DFT (r2SCAN) predicts that LaTi2PdIr [I4mm] has a theoretical energy band gap of 0.0 eV.
TASK predicts that Sr2CaB2O6 [C2/m] has a theoretical energy band gap of 6.0 eV.
HISS predicts that Zn4SeS2Te [Cm] has a theoretical energy band gap of 2.1 eV.
AM05 gives Hf4BN3 [Pm-3m] a theoretical energy band gap of 0.0 eV.
Experiment gives unstrained SiC (8-layer polytype, P63mc) a band gap of 2.8 eV (optical). r2SCANh gives SiC [P42/mnm] ((001) biaxial strain, ε = -0.8%) a theoretical energy band gap of 3.0 eV.
hybrid DFT (HSE06) gives Pb3Se4 [Pbam] a theoretical energy band gap of 0.0 eV.
In the lab, GaS (3-layer polytype, R-3m) shows a band gap of 2.55 eV (film, room-temperature photoluminescence). rev-vdW-DF2 gives GaS [R-3m] a theoretical energy band gap of 1.3 eV.
WC predicts that Na3TeF [Pm-3m] (under 6 GPa pressure) has a theoretical energy band gap of 2.8 eV.
M05 gives Na4BrCl3 [Pm-3m] a theoretical energy band gap of 7.4 eV.
hybrid DFT (HSE06) predicts that ScCoMnGe2 [F222] has a theoretical energy band gap of 0.0 eV.
DFT (r2SCAN) predicts that ZrCdGa2 [P4/mmm] has a theoretical energy band gap of 0.0 eV.
When LaLuO3 (Pnma) is measured, the optical gap is 5.6 eV (at an unstated temperature, on a single crystal). hybrid DFT (HSE06) gives LaLuO3 [R-3] a theoretical energy band gap of 5.4 eV.
hybrid DFT (HSE06) gives K3GeSe3 [C2/m] ((010) biaxial strain, ε = -3.6%) a theoretical energy band gap of 2.9 eV.
hybrid DFT (HSE06) predicts that Ag3CuAl4 [P4/mmm] (lattice parameters set to Ru3CuAl4 values) has a theoretical energy band gap of 0.0 eV.
HSE06+D3(BJ) predicts that ZrTi2Se6 [P-3m1] has a theoretical energy band gap of 0.0 eV.
HLE17 gives ScInN2 [Pmn21] a theoretical energy band gap of 2.1 eV.